Compound; Space group; Case; Method; Volume [Å³ per atom]; experimental value
Ti₄AlN₃ MAX phase; -; -; DFT (LDA); 10.9; volume 11.33 Å³/atom (diffraction)
Mg₃V₂Ga; Fd3̄m; -; DFT (PBE); 19.0; -
NbMnCoAl; F-43m; -0.5% biaxial strain in the (001) plane; DFT (r2SCAN); 12.8; -
ordered CdS₀.₅Se₀.₅; Cm; Cm configuration, 44% heteroatomic pairs; PET-OMAD-S (machine-learned potential); 26.4; -
titanium monofluoride; Fm3̄m; 10 GPa; DFT (LDA); 10.4; -
Pt₈In₂Te; P4/mmm; (001) in-plane biaxial strain of -1.5%; MACE-MPA-0 (machine-learned potential); 17.3; -
CdZn3O4; Cm; -; PET-OMat-S (machine-learned potential); 13.5; -
titanium aluminum carbide 312; P6₃/mmc; (0001) in-plane biaxial strain of -3%; DFT (r2SCAN); 12.1; -
E-phase TiNiSi; -; (001) in-plane biaxial strain of +1.5%; CHGNet 0.3.0 (machine-learned potential); 13.4; unstrained TiNiSi (Pnma): volume 13.19 Å³/atom (diffraction)
tin disulfide; Fd3̄m; (001) in-plane biaxial strain of +1%; DFT (PBEsol); 24.3; -
InTaO4; Cmmm; -2% biaxial strain in the (100) plane; PET-MAD-S 1.6 (machine-learned potential); 11.9; unstrained InTaO4 (P2/c): volume 11.98 Å³/atom (diffraction)
ordered W₀.₆Mo₀.₄Si₂; Fmmm; +1.5% [100] uniaxial strain; DFT (PBEsol); 13.5; -
zirconium nitride; P6₃/mmc; -; LAK; 12.4; ZrN (Fm-3m): volume 11.99 Å³/atom (diffraction)
PbMgCdSn₂S₅; Fmm2; I4mm configuration, 40% heteroatomic pairs; PET-MAD-S 1.6 (machine-learned potential); 23.1; -
Ru₃IrO₈; Cmmm; (010) in-plane biaxial strain of +2%; GFN1-xTB (tight binding); 11.1; -
ZrVN2; Pmmn; -; PET-OMat-S (machine-learned potential); 10.6; -